Compound & Symmetry & Case & Functional & Remark & Result & measured \\
\hline
CaTe & F-43m & (110) surface & r2SCAN+rVV10 & - & surface energy 0.5 J/m² & - \\
Nb$_5$Si$_3$B(21$\bar{3}$0) & P6$_3$/mcm, hexagonal & - & DFT (r2SCAN) & - & surface energy 2.5 J/m² & - \\
HgIn4Te3 & P2/c & - & hybrid DFT (HSE06) & - & calculated energy band gap 0.0 eV & - \\
HfAl$_2$ & Fd$\bar{3}$m, cubic & - & DFT (r2SCAN) & - & net magnetic moment μ 0.0 μB per atom & - \\
YIn$_2$Sn & P4/mmm, tetragonal & - & DFT (r2SCAN) & - & net magnetic moment μ 0.0 μB per atom & - \\
Tl$_2$Cu$_2$SnTe$_4$(010) & Fmm2, orthorhombic & - & DFT (r2SCAN) & may be polar & surface energy 0.3 J/m² & - \\
Cu$_3$VTe$_2$Se$_2$ & Cmm2, orthorhombic & temperature: 300, mass of: V, mass: 180.9 & Boltzmann equation in r2SCAN+rVV10, with V's mass set to 180.9 & - & off-diagonal share of the phonon thermal conductivity at 300 K from r2SCAN Boltzmann transport with one atomic species assigned a different mass 0.85 %; four-phonon contribution to the total scattering rate of heat-carrying phonons at 300 K with one element's mass modified (BTE, r2SCAN) 8.2 %; κ-weighted median phonon MFP at 300 K with mass substitution on one element (Boltzmann transport, r2SCAN meta-GGA) 110.4 nm; r2SCAN phonon thermal conductivity in the a direction at 300 K from Boltzmann transport theory with one element's mass artificially altered 6.24 W/m·K; b-direction κ$_{ph}$ at 300 K from the Peierls–Boltzmann equation at the r²SCAN level, with one element assigned a different atomic mass 5.81 W/m·K; phonon thermal conductivity in the c direction at 300 K from the BTE with r2SCAN force constants and one element assigned a different mass 5.50 W/m·K & - \\
Ti$_3$PtN & R$\bar{3}$c, rhombohedral & - & DFT (r2SCAN) & - & density 8.60 g cm⁻³; energy relative to the most stable decomposition products -46 meV per atom; E$_{coh}$ per atom 6.26 eV/atom; D(E$_F$) 0.54 per eV per atom & - \\
Ge5Te4Se & I4/mmm & - & r2SCAN+rVV10 & - & incompressibility 54 GPa & Ge5Te4Se (alloy, R3m): bulk modulus = 45 GPa (synchrotron powder XRD in a diamond anvil cell) \\
Cu$_2$InAlSe$_4$ & I$\bar{4}$, tetragonal & - & DFT (r2SCAN) & - & lattice contribution to the thermal conductivity along a at 300 K (Boltzmann transport, r2SCAN functional) 5.07 W/m·K; BTE-calculated b-direction phonon thermal conductivity κ$_{ph}$ at 300 K in r2SCAN 5.07 W/m·K; κ$_{ph}$ ∥ c (300 K, BTE, r2SCAN) 5.28 W/m·K; Λ$_{50}$ at 300 K (phonon BTE, r2SCAN) 170.4 nm; κ$_L$ (avg., isotopically pure, 300 K, r2SCAN-BTE) 5.17 W/m·K; four-phonon contribution to the total scattering rate of heat-carrying phonons at 300 K (BTE, r2SCAN) 15.3 % & - \\
Cd$_2$SeS & P3m1, trigonal & - & DFT (r2SCAN) & - & incompressibility 55 GPa & - \\
Sr2CaWO6 & P21/c & - & Boltzmann equation in the hybrid HSE06 & - & off-diagonal share of the lattice thermal conductivity at 300 K in an HSE06 BTE calculation 15.75 %; ratio of largest to smallest principal lattice thermal conductivity at 300 K from the phonon Boltzmann equation at the HSE06 level 1.16; phonon thermal conductivity κ$_{ph}$ in the direction where it is lowest, from the Boltzmann equation with HSE06 at 300 K 2.42 W/m·K; average frequency-normalised phonon broadening at 300 K at the HSE06 level 3.4 %; average lattice thermal conductivity at 300 K (HSE06) 2.6 W/m·K & - \\
B1 MgO & - & - & a calculation of effective masses (r2SCAN on HSE06's structure, without spin-orbit coupling) & - & effective electron mass m$_n$* in the direction of lowest mass 0.37 m0; heaviest principal electron mass 0.37 m0; electron DOS mass 0.37 m0; abs(E$_c$↑ − E$_c$↓) 0.00 eV; avg. m$_h$* 2.24 m0; hole effective mass in the lightest direction 2.24 m0 & - \\
Mg2Au & P4/mmm & - & DFT (r2SCAN) & - & resistivity ρ at 300 K 8 micro-ohm cm & - \\
Er$_2$Si$_2$O$_7$ & P2$_1$/c, monoclinic & - & DFT (r2SCAN) & - & lattice contribution to the thermal conductivity along a at 300 K (Boltzmann transport, r2SCAN functional) 6.13 W/m·K; BTE-calculated b-direction phonon thermal conductivity κ$_{ph}$ at 300 K in r2SCAN 5.62 W/m·K; κ$_{ph}$ ∥ c (300 K, BTE, r2SCAN) 6.36 W/m·K; Λ$_{50}$ at 300 K (phonon BTE, r2SCAN) 55.3 nm; κ$_L$ (avg., isotopically pure, 300 K, r2SCAN-BTE) 6.12 W/m·K; four-phonon contribution to the total scattering rate of heat-carrying phonons at 300 K (BTE, r2SCAN) 10.0 % & Er2Si2O7 (C2/m): thermal conductivity = 4.6 W/(m K) (polycrystal, 295 K, steady-state thermoreflectance) \\
Ta5N6 & P63/mcm & (11-22) surface & DFT (r2SCAN) & - & work function 4.1 eV & - \\
Nb$_3$MoSe$_8$ & Pm, monoclinic & - & optB86b-vdW & - & mean atomic volume 21 Å³ per atom & - \\
melilite-type La$_2$Be$_2$GeO$_7$ & - & - & DFT (r2SCAN) & - & net magnetic moment μ 0.0 μB per atom & - \\
Y$_3$GePo$_2$ & P$\bar{3}$m1, trigonal & - & the bands' velocities (r2SCAN, with PBEsol's spin-orbit correction) & - & Drude plasma energy at the r2SCAN level, with any correction for the spin-orbit interaction 3.52 eV & - \\
Sc$_4$AlN$_3$(10$\bar{1}$0) & P6$_3$/mmc, hexagonal & - & DFT (r2SCAN) & - & surface energy 1.4 J/m² & - \\
RuSi2 & Cmce & - & TASK & - & TASK-calculated energy separation between the lowest direct gap and the fundamental gap 0.14 eV & - \\
Pr$_2$ZnSb$_4$ & P$\bar{4}$m2, tetragonal & - & phonons alone in r2SCAN, at 300 K & - & electron mean free path λ at 300 K (r2SCAN) 6.7 nm & - \\
Mn2ScO5 & Cmcm & - & r2SCAN, with independent particles & - & thin-film extinction coefficient (k) at λ = 193 nm 1.26; optical constant n of the film at a wavelength of 193 nm 1.96; film thickness required to reach an optical density of 3 at 193 nm 84 nm & - \\
YZrB4 & P6/mmm & - & DFT (r2SCAN) & - & density 5.55 g cm⁻³; energy relative to the most stable decomposition products -5 meV per atom; E$_{coh}$ per atom 6.60 eV/atom; D(E$_F$) 0.23 per eV per atom & - \\